First-principles data

We ran HSE03 on CoNi2WO6 [R3] (at 8 GPa) and found that its total magnetic moment per atom is 0.30 μB per atom.
When SrBiFeMnO6 [R3] is calculated with HSEsol, the total magnetic moment per atom is 0.80 μB per atom.
We ran AM05 on CoNi3O4 [Cmmm] (+3% uniaxial deformation along [001]) and found that its total magnetic moment per atom is 0.87 μB per atom.
When half-Heusler VNiAs [F-43m] is calculated with DFT (PBEsol), the total magnetic moment per atom is 0.63 μB per atom.
We ran DFT (PBEsol) on Fe5CoNi2B8 [Pm] (+1% uniaxial deformation along [100]) and found that its total magnetic moment per atom is 0.24 μB per atom.
We ran r2SCAN meta-GGA on FeCoB2 [Pmn21] and found that its total magnetic moment per atom is 0.33 μB per atom.
We ran DFT (PBEsol) on a sheet of VTe2 and found that its total magnetic moment per atom is 0.33 μB per atom.
We ran r2SCAN meta-GGA on Li2CoCl4 [Cmmm] (+0.5% uniaxial strain along [010]) and found that its total magnetic moment per atom is 0.43 μB per atom. As measured, unstrained Li2CoCl4 (Cmmm) has a saturation moment per atom of 0.34 μB (powder, in a saturating field, 2.5 K, SQUID magnetisation at 70 kOe).
When FePt3Ni2 [P2/m] (under biaxial strain of -1.6% in the (001) plane) is calculated with DFT (PBEsol), the total magnetic moment per atom is 0.84 μB per atom.
When FeC2N2S2 [P-1] (under biaxial strain of +0.8% in the (001) plane) is calculated with rVV10, the total magnetic moment per atom is 0.00 μB per atom.
We ran optB86b-vdW on RhCo2Pt3 [P4/mmm] and found that its total magnetic moment per atom is 0.79 μB per atom.
When Ni3Zn [Pm-3m] is calculated with r2SCAN+rVV10, the total magnetic moment per atom is 0.36 μB per atom.
When antiperovskite MgCCo3 [Pm-3m] (spins alternating (111) planes) is calculated with DFT-LDA, the total magnetic moment per atom is 0.00 μB per atom.
We ran r2SCAN meta-GGA on HfV2O6 [C222] and found that its total magnetic moment per atom is 0.22 μB per atom.
We ran TPSS on Ba2TiRuO6 [P4/mmm] ((001) plane strained biaxially by -1.5%, remaining dimensions unchanged) (remark: doubtful) and found that its total magnetic moment per atom is 0.10 μB per atom.
When Fe2Pt2PdNi3 [Pmm2] (-3% uniaxial deformation along [001]) is calculated with DFT (PBEsol), the total magnetic moment per atom is 1.14 μB per atom.